At the GGA-PBEsol level, InGaS3 (indium gallium sulfide) (Cm, no. 8) ((010) in-plane biaxial strain of +1.5%) shows a calculated band gap of 0.9 eV. In the lab, unstrained InGaS3 (P61) shows a band gap of 2.73 eV (imaging spectroscopic ellipsometry).
At the GGA-PBEsol level, ZnCdSi2O6 (Cm) (+1.5% biaxial strain in the (010) plane) (remark: doubtful) shows an orientationally averaged effective hole mass (harmonic average) of 0.822 m0.